According to HSE, Na12BiNb3O16 in R3m has a calculated band gap of 3.92 eV.
According to HSE, trigonal LaLiTe2 in P3m1, No. 156 has a calculated band gap of 2.29 eV.
According to r²SCAN, tetragonal CoReYSi2 in P4/nmm, No. 129 has a theoretical density of 8.22 g/cm3, an E_compound − E_competing phases of 45 meV atom⁻¹, a cohesive energy of the solid of 5.78 eV per atom and a density of states at the Fermi energy of 0.45 per eV per atom.
According to r²SCAN, the (110) facet of monoclinic Zr4Sr23GeO32 in Cm, No. 8 has a surface energy of 0.63 J m-2.
At the G0W0 from r²SCAN (with r²SCAN's spin-orbit coupling added) level, monoclinic GaAgTeS in Cc, No. 9 shows a calculated G0W0+SOC direct band gap of 1.65 eV and a calculated ΔEg (direct minus fundamental, SOC-corrected G0W0) of 0.00 eV.
According to r²SCAN+rVV10, hexagonal W6TaRbS14 in P-6, No. 174 has a heat of formation of -1.01 eV per atom.
At the r²SCAN level, rhombohedral LuBiB2O6 in R-3, No. 148 shows a heat of formation of -2.64 eV per atom.
According to r²SCAN+rVV10, tetragonal zirconium silicon selenide in I4/mmm, No. 139 has a volume of 18.5 Å3/atom. In experiments on ZrSiSe (P4/nmm), the volume is 18.30 Å³/atom (diffraction).
At the r²SCAN level, trigonal Al8Cu9Rh in P-3m1, No. 164 shows a heat of formation of -0.32 eV per atom.
At the r²SCAN level, tetragonal Zn3Au2Rh2 in I4/mmm, No. 139 shows a theoretical density of 12.98 g/cm3, an E_compound − E_competing phases of 18 meV atom⁻¹, a cohesive energy of the solid of 3.49 eV per atom and a density of states at the Fermi energy of 0.28 per eV per atom.
According to r²SCAN, a neutral vacancy on the Sc sublattice in tetragonal AlSc in I-4, No. 82 has a vacancy-induced change in total magnetic moment of -2.54 μ_B.
According to r²SCAN, hexagonal CuPt in P-6m2, No. 187 has a net magnetization of 0.00 μB per atom.
According to r²SCAN, tetragonal Pt8Ge in I4/mmm, No. 139 has a net magnetization of 0.00 μB per atom.
According to r²SCAN, a neutral vacancy on the Se sublattice in tetragonal palladium(II) selenide in P42/m, No. 84 (selenium chemical potential at its upper limit) has an E_form of 2.96 eV.
At the r²SCAN level, hexagonal In3Hf5 in P63/mcm, No. 193 shows a bulk modulus K of 113 GPa.
According to GGA-PBEsol, rhombohedral SnGaNi in R-3m, No. 166 has a bulk modulus K of 102 GPa.
According to r²SCAN+rVV10, Mn4GaSe8 in F-43m has a rigidity modulus of 26 GPa and a modulus of elasticity in tension of 67 GPa.
According to r²SCAN, rhombohedral neodymium gallate in R-3c, No. 167 has a heat of formation of -2.92 eV per atom.
According to r²SCAN, monoclinic InPt in C2/m, No. 12 has a rigidity modulus of 49 GPa and a modulus of elasticity in tension of 131 GPa.
At the r²SCAN level, cubic InY3S6 in Ia-3, No. 206 shows a bulk modulus K of 69 GPa.
According to r²SCAN, the (0001) facet of phenakite (beryllium silicate) has a surface energy of 1.44 J m-2.
According to r²SCAN, the (001) surface of CoRu2Pt2Al4 in I4/mmm has a work function φ of 5.00 eV.
According to r²SCAN+rVV10, rhombohedral ZnCs6As2Te in R-3m, No. 166 has a volume of 48.5 Å3/atom.
According to r²SCAN, tetragonal magnesium silicon phosphide in P41212, No. 92 has a net magnetization of 0.00 μB per atom.